| Compound | Symmetry | Method | Bulk modulus B_0 [GPa] | expt. |
|---|---|---|---|---|
| YHf2Ta6N10 | Pm | DFT (PBEsol) | 260 | - |
| triclinic CaGe38TcTe8Se32 | P1, #1 | DFT (r2SCAN) | 19 | - |
| monoclinic NaCdAlP2 | P2/m, #10 | DFT (r2SCAN) | 47 | - |
| rhombohedral Ni2TiRe2TeO14 | R3, #146 | r2SCAN+U+rVV10 | 55 | - |
| Ni3In2Sb | P6/mmm | DFT (r2SCAN) | 120 | - |
| Al3O3(BO3) | Pm | DFT (r2SCAN) | 148 | - |
| monoclinic CsHf12C3N12 | C2/m, #12 | DFT (PBEsol) | 95 | - |
| Cs4Hg2Br3 | P4/mmm | r2SCAN+rVV10 | 17 | - |
| rock-salt MgS | Fm-3m | r2SCAN+rVV10 | 82 | bulk modulus = 78.9 GPa (powder, high-pressure equation of state) |
| orthorhombic In2TiO5 | Pnma, #62 | r2SCAN+rVV10 | 158 | - |
| tetragonal NaCuAl2Te4 | I-4, #82 | r2SCAN+rVV10 | 43 | - |
| tetragonal Ti2RuO6 | P4_2/mnm, #136 | r2SCAN+U | 244 | - |
| tetragonal Fe3AlSi2 | P4/mmm, #123 | DFT (r2SCAN) | 247 | - |
| ScPd2Cd | Fm-3m | DFT (r2SCAN) | 126 | - |
| orthorhombic Sr3AsN | Pnma, #62 | DFT (r2SCAN) | 51 | - |
| monoclinic La4NiRu2Si | Pm, #6 | r2SCAN+rVV10 | 66 | - |
| orthorhombic Y2CrO6 | Pnma, #62 | DFT (r2SCAN) | 69 | - |
| cubic CaPbCu6Al8O24 | Pm-3, #200 | DFT (r2SCAN) | 225 | - |
| tetragonal ordered Sr0.5Ca0.5SnSeS | I4/mmm, #139 | DFT (r2SCAN) | 53 | - |
| tetragonal Ir4Si9 | I4/m, #87 | DFT (r2SCAN) | 185 | - |
| cubic K4SnS4 | P-43n, #218 | r2SCAN+rVV10 | 25 | - |
| monoclinic ordered Cs0.5Na0.5BaHgSeSF | C2/m, #12 | r2SCAN+rVV10 | 38 | - |
| cubic K5Na24 | I-43m, #217 | DFT (r2SCAN) | 6 | - |
| orthorhombic AcCo2Si2 | Pnma, #62 | DFT (r2SCAN) | 96 | - |